DFT results

At the DFT (r2SCAN) level, orthorhombic VTa2NbS8 [Pmmm, no. 47] shows a DOS within ~0.4 eV of EF of 0.428 states/eV per atom, a spin polarization around the Fermi energy of 28.45 % and a highest spin moment of any atom of 1.610 μ_B.
According to PBE+D3(BJ), trigonal W3TiSSe7 [P3m1, no. 156] has a DOS within ~0.4 eV of EF of 0.186 states/eV per atom.
At the DFT (r2SCAN) level, D88 pentamolybdenum trisilicide (under uniaxial strain of -2% in the [0001] direction) shows a DOS within ~0.4 eV of EF of 0.753 states/eV per atom, a strain energy Es of 6.792 meV/atom and an axial stress under uniaxial loading (tensile positive) of -7.351 GPa.
According to DFT (r2SCAN), delta-MoN [P63mc] has a DOS within ~0.4 eV of EF of 0.383 states/eV per atom.
At the optB86b-vdW level, cubic LuPtBi [P-43m, no. 215] (remark: doubtful) shows a DOS within ~0.4 eV of EF of 0.557 states/eV per atom.
At the DFT (PBEsol) level, rhombohedral RuCo2NiSi8 [R3m, no. 160] (under uniaxial strain of -1.5% in the [11-20] direction) shows a DOS within ~0.4 eV of EF of 0.313 states/eV per atom, a strain energy Es of 1.348 meV/atom and an axial stress under uniaxial loading (tensile positive) of -2.159 GPa.
According to PBE+D3(BJ), monoclinic SnPt3Se8 [C2/m, no. 12] ((100) in-plane biaxial strain of -1%) has a DOS within ~0.4 eV of EF of 0.213 states/eV per atom, a strain energy Es of 1.982 meV/atom and an average in-plane stress (σxx + σyy)/2 (tensile > 0) of -1.526 GPa.
At the DFT (PBEsol) level, tetragonal Nb3ZrO8 [I-42m, no. 121] ((110) biaxial strain, ε∥ = +1.5%, ε⊥ = 0) (remark: doubtful) shows a DOS within ~0.4 eV of EF of 0.729 states/eV per atom.
At the DFT (r2SCAN) level, monoclinic Ru6PdNiSi4 [Pm, no. 6] shows a DOS within ~0.4 eV of EF of 0.751 states/eV per atom.
According to DFT (PBE), TiV2NbO8 [C2/m] has a DOS within ~0.4 eV of EF of 0.480 states/eV per atom, a spin polarization around the Fermi energy of 91.82 % and a highest spin moment of any atom of 1.089 μ_B.
At the DFT (r2SCAN) level, monoclinic ZrTi3Si4 [Pm, no. 6] shows a DOS within ~0.4 eV of EF of 0.363 states/eV per atom and an energy relative to the P21/m ordering of -0.765 meV/atom.
According to DFT (PBEsol), Fe2AlO4 spinel (shear strain of +1.2% between the [001] and [110] directions) has a DOS within ~0.4 eV of EF of 0.430 states/eV per atom, a highest spin moment of any atom of 3.791 μ_B, a strain energy Es of 0.379 meV/atom and a τ of 0.886 GPa.
Measurements on unstrained FeGe2 (tetragonal Al2Cu type, I4/mcm) find an ordered moment of 1.2 μB (for Fe). According to DFT (PBE), orthorhombic FeGe2 (iron digermanide) [Fmmm, no. 69] ((001) in-plane biaxial strain of +1%) has a DOS within ~0.4 eV of EF of 0.441 states/eV per atom and a highest spin moment of any atom of 1.355 μ_B.
According to DFT-LDA, hexagonal TiCo6Ge6 [P6/mmm, no. 191] has a DOS within ~0.4 eV of EF of 0.758 states/eV per atom.
At the PBE+D3(BJ) level, monoclinic Al3B5N4P4 [Cm, no. 8] (under uniaxial strain of -1.5% in the [100] direction) shows a DOS within ~0.4 eV of EF of 0.141 states/eV per atom, a strain energy Es of 1.213 meV/atom and an axial stress under uniaxial loading (tensile positive) of -2.111 GPa.
At the DFT (PBEsol) level, MnTi2O4 spinel (under uniaxial strain of +1% in the [001] direction) shows a DOS within ~0.4 eV of EF of 0.519 states/eV per atom, a spin polarization around the Fermi energy of -34.26 %, a highest spin moment of any atom of 4.079 μ_B, a strain energy Es of 0.306 meV/atom and an axial stress under uniaxial loading (tensile positive) of 1.055 GPa.